First-principles data

| Crystal | Symmetry | System | Theory | Remark | Result | observed |
|---|---|---|---|---|---|---|
| AlFeH$_6$Na | P312 | neutral interstitial oxygen (O$_\text{i}$), 72-atom cell, from the pure elements | DFT-PBEsol | - | formation energy E$_f$ -2.26 eV | - |
| ScSe$_2$ | - | neutral vacancy on the selenium sublattice (V$_\text{Se}$) (4-fold site) in a sheet, 36-atom cell | hybrid DFT (HSE06) | - | z$_{max}$ − z$_{min}$ of the atomic positions 3.357 Å; largest atomic shift in the host crystal 1.141 Å | - |
| D88 Si$_3$Zr$_5$ | - | cadmium-on-silicon substitution (Cd$_\text{Si}$), 1 in 12 | DFT (r2SCAN) | - | average DOS within approximately ±0.4 eV of the Fermi level 0.511 states/eV per atom | - |
| Fe$_3$Ni$_3$Pt$_2$ | P4mm | neutral vacancy on the platinum sublattice (V$_\text{Pt}$) (next to 8 Fe and 4 Ni), 32-atom cell | r2SCAN+rVV10 | - | average DOS within approximately ±0.4 eV of the Fermi level 0.742 states/eV per atom; near-E$_F$ spin polarization -60.19 %; total spin magnetic moment of the cell 48.1 μB; maximum local spin moment 3.264 μB | - |
| AuBa | Pnma | (100) face, 16.5 Å film | DFT-PBEsol | - | work function Φ 2.07 eV | - |
| MgO$_4$Sn$_3$ | - | sheet | DFT-PBEsol | doubtful | electron affinity (EA) 2.56 eV | - |
| In2Po5 | - | Sn substituting for In in a sheet, 1 in 10 | DFT-PBEsol | - | work function Φ 4.08 eV | - |
| Ir2I5Br | Cm | - | rVV10 | - | average volume per atom 32.6 Å^3/atom | - |
| Al$_2$NbPt$_3$ | P4/mmm | (110) face, 8.0 Å film | r2SCAN+SOC | doubtful: it includes the strain energy of another functional's geometry | surface energy γ 1.86 J m⁻² | - |
| Hf3MnIr2 | P4/mmm | - | PBEsol+DMFT | - | largest persistent d-electron local moment in the paramagnet 0.066 μB; max. d-shell μ$_{inst}$ 1.699 μB | - |
| CoNi$_2$Si$_5$V | Imm2 | (010) face, 3.8 Å film | DFT (r2SCAN) | - | ionization potential 4.54 eV | - |
| B$_2$Hf$_2$Mn | P4/mbm | - | PBEsol+DMFT | - | largest persistent d-electron local moment in the paramagnet 0.277 μB; max. d-shell μ$_{inst}$ 1.862 μB | - |
| AuSnBi | F-43m | neutral Bi-on-Au antisite, 24-atom cell | DFT (r2SCAN) | - | average DOS within approximately ±0.4 eV of the Fermi level 0.350 states/eV per atom | - |
| GaS | R-3m | Si substituting for S, 1 in 14 | SevenNet-l3i5 (machine-learned potential) | doubtful: it includes the strain energy of another functional's geometry | substitution energy E$_{sub}$ 3.13 eV | - |
| Si | P2$_1$/m | - | DFT (LDA) | - | average volume per atom 20.1 Å^3/atom | Si (Fd-3m): volume 20.02 Å³/atom (diffraction) |
| Cu$_4$Ni$_2$Pt | R3m | - | DFT (r2SCAN) | doubtful: it includes the strain energy of another functional's geometry | formation energy per atom 0.01 eV/atom | - |
| Zr2C | R-3m | (11-20) surface, 8.3 Å film | SevenNet-l3i5 (machine-learned potential) | - | surface energy γ 1.83 J m⁻² | - |
| AuSnZr$_6$ | Pm$\bar{3}$ | - | TASK | - | average DOS within approximately ±0.4 eV of the Fermi level 0.703 states/eV per atom | - |
| Al$_2$BaSn$_2$ | P4/nmm | (100) face, 10.1 Å film | hybrid DFT (HSE06) | - | work function Φ 3.67 eV | - |
| ordered MgCo$_2$As$_{0.5}$P$_{1.5}$ | Amm2 | - | hybrid DFT (HSE06) | - | theoretical band gap 0.00 eV | - |
| BiHf$_4$Sb$_3$Ti$_8$ | Cm | - | PET-MAD-S 1.6 (machine-learned potential) | - | Voigt–Reuss–Hill shear modulus 37.24 GPa; E$_{VRH}$ 99.92 GPa; highest Γ-point phonon frequency of the simulation cell 275.6 1/cm; ΔE$_{mix}$ vs. Cmcm HfTi$_2$Sb and Cmcm HfTi$_2$Bi 3.098 meV per atom; Hill-averaged Poisson ratio 0.342; aggregate compressional wave velocity V$_P$ 4.201 km s⁻¹ | - |
| Rb6AlSb3 | P21/m | neutral Sb vacancy (8-fold site), 40-atom cell, from the pure elements | hybrid DFT (HSE06) | doubtful: it includes the strain energy of another functional's geometry | formation energy E$_f$ 2.67 eV | - |
| AgO$_6$Sr$_5$ | C2/m | (010) face, 10.5 Å film | r2SCAN+D4 | - | work function Φ 2.45 eV | - |
| As$_2$BGa | P3m1 | - | DFT (r2SCAN) | - | formation energy per atom -0.04 eV/atom | - |
| GeLa$_2$Ni$_3$ | P$\bar{6}$m2 | - | r2SCAN+rVV10 | - | average DOS within approximately ±0.2 eV of the Fermi level 0.645 states/eV per atom | - |
| Pd2CuIn4 | R-3m | neutral Cu-on-Pd antisite, 28-atom cell, from the pure elements | DFT (r2SCAN) | - | formation energy E$_f$ 1.05 eV | - |
| MnS | Cmc21 | N substituting for S, 1 in 16 | optPBE-vdW | - | total spin magnetic moment of the cell 1 μB; maximum local spin moment 3.495 μB | - |
| NiSi$_3$Zr$_3$ | C2/m | - | DFT-PBEsol | - | average DOS within approximately ±0.4 eV of the Fermi level 0.491 states/eV per atom; Voigt–Reuss–Hill shear modulus 95.48 GPa; E$_{VRH}$ 239.4 GPa; Hill-averaged Poisson ratio 0.254 | - |
| Ga$_2$LaSc$_2$ | I4/mmm | zirconium-on-scandium substitution (Zr$_\text{Sc}$), 1 in 10 | DFT (r2SCAN) | - | a-axis length 4.433 Å; unit cell dimension c 12.30 Å; average nearest-neighbor distance at the 8-coordinate dopant site 2.985 Å; relative change in mean atomic volume -0.130 % | - |
| 6R-S$_2$Ta | R3m | titanium-on-tantalum substitution (Ti$_\text{Ta}$) (site 1 of 2), 1 in 8 | BEEF-vdW | doubtful: it includes the strain energy of another functional's geometry | substitution energy E$_{sub}$ -0.96 eV | - |
| O$_8$Sr$_3$V$_2$ | R$\bar{3}$m | cerium-on-strontium substitution (Ce$_\text{Sr}$) (6-fold site), 1 in 6 | hybrid DFT (HSE06) | doubtful | theoretical widest DOS gap near the Fermi level E$_F$ 2.133 eV | undoped O8Sr3V2 (R-3m): band gap 3.45 eV (powder, 295 K, UV-visible diffuse reflectance) |
| Fr2CdTe2 | Ibam | Cu substituting for Cd, 1 in 6 | r2SCAN50 | doubtful | theoretical widest DOS gap near the Fermi level E$_F$ 4.058 eV | - |